Simulation summary

## intermetallic CoPt₂Cu₂ (space group R3m, No. 160), +3% uniaxial strain along [11-20]
PET-OMat-S (machine-learned potential) results
volume per atom: 13.6 A^3/atom

## zincblende indium bismuthide
DFT (r2SCAN) results
remark: doubtful
N(E) within ~0.2 eV of EF: 0.060 states/eV per atom

## cubic perovskite strontium hafnate
DFT-LDA results
remark: doubtful: it includes the strain energy of another functional's geometry
ΔE (vs. I4/mcm phase): 44.26 meV per atom

## calcium titanium tantalum oxide (Ca₂TiTaO₆) (space group I4/m, No. 87)
DFT (PBEsol) results
volume per atom: 11.7 A^3/atom

## Al3P2As (space group Imm2)
GFN1-xTB (tight binding) results
lowest zone-centre optic mode frequency (negative when imaginary): 88.25 1/cm

## Re3B (space group Cmcm), -2.25% biaxial strain in the (001) plane
DFT (r2SCAN) results
volume per atom: 12.1 A^3/atom
expt.: unstrained Re3B (Cmcm): volume = 12.21 Å³/atom (diffraction)

## Hf₂Ti₆CN₃ (space group C2/m, No. 12)
PET-MAD-S 1.6 (machine-learned potential) results
heat of formation: -1.26 eV atom⁻¹

## Ge₅Si₉ (space group R3m, No. 160), +0.5% biaxial strain in the (10-10) plane
GFN1-xTB (tight binding) results
remark: doubtful: the gap is so narrow that the bands may be inverted
hole effective mass mh* harmonically averaged over directions: 0.266 mₑ

## ordered Zr₀.₅Ti₀.₅Se₂ (space group I4̄m2, No. 119), +4.5% biaxial strain in the (001) plane
DFT-LDA results
theoretical band gap: 0.00 eV

## hafnium zirconium titanium oxide (HfZr₂TiO₈) (space group P2, No. 3), at 6 GPa
DFT (PBEsol) results
volume per atom: 13.0 A^3/atom

## In3GaAlAs5 (space group Cm)
LAK results
CBM effective mass: 0.05 mₑ

## lead calcium iodide (Pb₂CaI₆) (space group P3m1, No. 156)
PBE+D3(BJ) results
hole effective mass mh* harmonically averaged over directions: 0.914 mₑ

## iron thallium sulfide (Fe₃TlS₃) (space group P6₃/m, No. 176)
PW91 results
net spin moment: 0.86 μ_B/atom

## Hf5Al2C3 (space group R-3m)
PET-OMAD-S (machine-learned potential) results
VRH shear modulus G: 96.35 GPa
isotropic Young's modulus in the Voigt–Reuss–Hill (VRH) scheme: 234.7 GPa
stiffness matrix element C11: 279.0 GPa
stiffness matrix element C12: 79.21 GPa
stiffness matrix element C13: 74.24 GPa
stiffness matrix element C33: 237.3 GPa

## CuGaCr2Se6 (space group R3)
HSEsol results
theoretical band gap: 0.00 eV

## strontium zirconium titanium oxide (Sr₂ZrTiO₆) (space group P4mm, No. 99)
PBEsol+U results
remark: doubtful: it includes the strain energy of another functional's geometry
ΔE (vs. P4/mmm phase): -3.78 meV per atom